Computed values

PBE+U predicts that NbVNaO₄ (C2) has a lattice constant a of 9.456 Å, a lattice constant b of 9.272 Å, a lattice constant c of 8.307 Å and a β of the conventional cell of 90.70 °.
DFT-PBEsol predicts that ordered Ta₀.₅Nb₀.₅Si (R-3m) has a lattice constant a of 3.608 Å, a lattice constant c of 17.65 Å, a density of 8.260 g/cm³, a mean distance to the nearest neighbour of 2.550 Å, a shortest distance from Si to its first shell of neighbours of 2.549 Å and a longest distance from Si to its first shell of neighbours of 2.552 Å.
DFT-PBEsol gives ordered In₀.₈Ga₀.₂As₀.₆Sb₀.₄ (Cm) a lattice constant a of 14.50 Å, a lattice constant b of 4.369 Å, a lattice constant c of 10.68 Å, a density of 5.629 g/cm³, a mean distance to the nearest neighbour of 2.612 Å and a β of the conventional cell of 119.5 °.
DFT-PBEsol gives fcc Ni a lattice constant a of 3.463 Å, a density of 9.387 g/cm³, a mean distance to the nearest neighbour of 2.449 Å and a shortest distance from Ni to another atom of 2.449 Å. Measurements on it find a = 3.52 Å (fcc, 298 K) and a density of 8906 kg/m³ (293 K, 99.9% pure).
DFT-PBEsol gives ordered TiSi₀.₇₅Ge₀.₂₅ (P2/m) (ε_biax = -1.2% in the (001) plane) a lattice constant a of 4.237 Å, a lattice constant b of 3.574 Å, a lattice constant c of 7.617 Å, a density of 5.023 g/cm³, a mean distance to the nearest neighbour of 2.600 Å and a shortest distance from Ge to its first shell of neighbours of 2.644 Å.
DFT-PBEsol gives CoAg2Cu2 (R3m) (+1% biaxial strain in the (0001) plane) a lattice constant a of 2.711 Å, a lattice constant c of 32.08 Å, a density of 9.801 g/cm³, a mean distance to the nearest neighbour of 2.602 Å, a shortest distance from Cu to its first shell of neighbours of 2.471 Å and a longest distance from Cu to its first shell of neighbours of 2.711 Å.
PBE+D3(BJ) predicts that CrBr₂ (P-1) (ε_biax = +0.5% in the (001) plane) has a lattice constant a of 3.586 Å, a lattice constant b of 3.908 Å, a lattice constant c of 6.172 Å, a density of 4.544 g/cm³, a mean distance to the nearest neighbour of 2.519 Å and a shortest distance from Cr to its first shell of neighbours of 2.519 Å. Measurements on unstrained CrBr2 (C2/m) find a density of 4.356 g/cm³.
DFT-PBE predicts that ordered Hf₀.₅Zr₀.₅NbO₄ (P-4m2) (ε_biax = -1% in the (001) plane) has a lattice constant a of 3.550 Å, a lattice constant c of 10.38 Å, a density of 7.409 g/cm³, a mean distance to the nearest neighbour of 2.044 Å, a shortest distance from Zr to its first shell of neighbours of 2.063 Å and a longest distance from Zr to its first shell of neighbours of 2.063 Å.
rev-vdW-DF2 predicts that orthorhombic GeS (Pnma) (+1% biaxial strain in the (100) plane) has a lattice constant a of 10.52 Å, a lattice constant b of 3.722 Å, a lattice constant c of 4.320 Å, a density of 4.110 g/cm³, a mean distance to the nearest neighbour of 2.458 Å and a shortest distance from Ge to its first shell of neighbours of 2.458 Å. Measurements on GeS (Pnma) find a = 10.481, b = 3.646, c = 4.299 Å (diffraction, on the paper's own axes). Measurements on unstrained GeS (orthorhombic, Pnma) find a density of 4.24 g/cm³.
DFT-PBE gives Pr2Mn15Ga2 (R-3m) a lattice constant a of 8.765 Å and a lattice constant c of 11.98 Å.
r²SCAN+D3(BJ) predicts that Mo₃NbS₈ (Pmm2) ([001] axis strained uniaxially by +4.5%) has a lattice constant a of 3.182 Å, a lattice constant b of 12.10 Å, a lattice constant c of 5.822 Å, a density of 4.722 g/cm³, a mean distance to the nearest neighbour of 2.415 Å and a shortest distance from Nb to its first shell of neighbours of 2.435 Å.
DFT-r2SCAN gives MoTi₃N₂ (Imm2) ([001] axis strained uniaxially by +3%) a lattice constant a of 4.119 Å, a lattice constant b of 4.176 Å, a lattice constant c of 8.853 Å, a density of 5.835 g/cm³, a mean distance to the nearest neighbour of 2.050 Å and a shortest distance from N to its first shell of neighbours of 2.013 Å.